compound  symmetry  case  theory  remark  result  measured
BaMgCu$_2$  R$\bar{3}$m  -  HSE06  -  N(E) within ~0.2 eV of E$_F$ 0.497 states/eV per atom; average v$_F$ 6.298 10⁵ m/s  -
RuNiSn$_4$  R$\bar{3}$m  -  HSE06  -  N(E) within ~0.2 eV of E$_F$ 0.358 states/eV per atom  -
Hf2Nb2CN3  Cmmm  -  r2SCAN  -  cell volume per atom 11.4 A^3/atom  -
Cu$_2$In  Cmcm  +1.5% biaxial strain in the (001) plane  LDA  -  cell volume per atom 14.6 A^3/atom  -
Zn4SSeTe2  P3m1  -  PET-MAD-S 1.6 (machine-learned potential)  -  bulk elastic modulus 55 GPa  -
MgHg4STe4  Imm2  -  HSEsol  -  theoretical bandgap 0.20 eV  -
BaK$_2$HfSe$_3$S  P1  -  r2SCAN  -  lowest ω$_{opt}$(Γ) (< 0 if imaginary) 35.16 cm-1; average ε$_∞$ 4.049; long-wavelength index of refraction (isotropic average) 2.012  -
Ba$_2$AuCuAl$_6$  R$\bar{3}$m  -  PBEsol  -  heat of formation -0.25 eV per atom  -
normal spinel magnesium aluminate  -  +1% uniaxial strain along [110]  HISS  -  theoretical bandgap 8.28 eV  -
Ti$_3$MoSi$_2$  Fmm2  -1% uniaxial strain along [010]  LDA  -  N(E) within ~0.2 eV of E$_F$ 0.725 states/eV per atom; strain energy 1.329 meV per atom; uniaxial stress σ (positive in tension) -3.021 GPa  -
In2O3  C2/m  -  SCAN+rVV10  -  theoretical minimum direct energy gap 1.237 eV  In2O3 (bixbyite, Ia-3): optical gap 3.71 eV
full-Heusler CrCo$_2$Al  -  +2% biaxial strain in the (001) plane, other dimensions held  optB88-vdW  -  magnetic moment per atom 0.75 μ_B/atom  unstrained CrCo2Al (Fm-3m): saturation moment per atom 0.388 μB (at 4.2 or 5 K)
HfTaNbAu  I4/mmm  -  r2SCAN  -  heat of formation -0.18 eV per atom  -
Ni4AuAl3  P4/mmm  -  PBEsol  -  C$_{33}$ 213.5 GPa; C$_{44}$ 119.1 GPa; Voigt-Reuss-Hill Poisson ratio ν$_{VRH}$ 0.348  -
beta-tellurium trioxide  -  -1.6% biaxial strain in the (10-10) plane  TPSS  -  theoretical minimum direct energy gap 1.827 eV  -
MgHgZn$_2$Se$_4$  P$\bar{4}$m2  -  r2SCAN  -  lowest ω$_{opt}$(Γ) (< 0 if imaginary) 26.65 cm-1  -
orthorhombic lanthanum gallate  -  -  BEEF-vdW  -  theoretical minimum direct energy gap 3.379 eV  band gap 4.4 eV
Ga5P3As2  R3m  -  PBEsol  -  heat of formation -0.36 eV per atom  -
Sr$_4$Bi$_2$O  I4mm  -  HSE06  -  theoretical minimum direct energy gap 1.642 eV  -
Mg$_3$CdO$_4$  R$\bar{3}$m  -  rSCAN  -  cell volume per atom 10.2 A^3/atom  -
Sr2Ca2Zn2P2BiSb  Cm  -  PET-OMAD-S (machine-learned potential)  -  cell volume per atom 25.9 A^3/atom  -
Co$_2$PdSn$_4$  R$\bar{3}$m  +2.25% biaxial strain in the (0001) plane  PBEsol  without LO-TO splitting  ω$_{max}$(Γ) 212 cm-1  -
TaCo$_2$Ga  I4/mmm  -  HSE06  -  cell volume per atom 13.1 A^3/atom  TaCo2Ga (Fm-3m): volume 12.99 Å³/atom (diffraction)
La$_4$Hg$_3$Ga  R$\bar{3}$m  -  HSE06  -  cell volume per atom 29.3 A^3/atom  -
In$_5$AlP$_4$As$_2$  P3m1  -  PBEsol  doubtful: the gap is so narrow that the bands may be crossed or inverted  theoretical bandgap 0.13 eV  -
TiPd$_2$In  Fm$\bar{3}$m  -  PET-OMAD-S (machine-learned potential)  without LO-TO splitting  ω$_{max}$(Γ) 182 cm-1  -
CaSc2ZrO6  R3  -  MACE-MPA-0+D3(BJ) (machine-learned potential)  -  C$_{44}$ 68.28 GPa; Voigt-Reuss-Hill Poisson ratio ν$_{VRH}$ 0.298; polycrystalline P-wave velocity 7.601 km/s; S-wave velocity of the polycrystalline material 4.076 km/s; elastic Debye temperature θ$_D$ 582.0 K  -
Hg5AuCu2  I4/mmm  -  HSE06  -  cell volume per atom 19.0 A^3/atom  -
A15 V$_3$Pd  -  -  LDA  -  cell volume per atom 13.0 A^3/atom  volume 14.07 Å³/atom (diffraction)
Ga$_3$AlN$_3$P  R3m  -  PBEsol  -  elastic Debye temperature θ$_D$ 574.1 K  -
PbSi$_7$C$_2$Ge$_6$  Imm2  +1.6% uniaxial strain along [001]  BEEF-vdW  -  N(E) within ~0.4 eV of E$_F$ 0.214 states/eV per atom  -
PbZnSn$_2$Sb$_4$  I$\bar{4}$  at 4.5 GPa  PBEsol  without LO-TO splitting  ω$_{max}$(Γ) 208 cm-1  -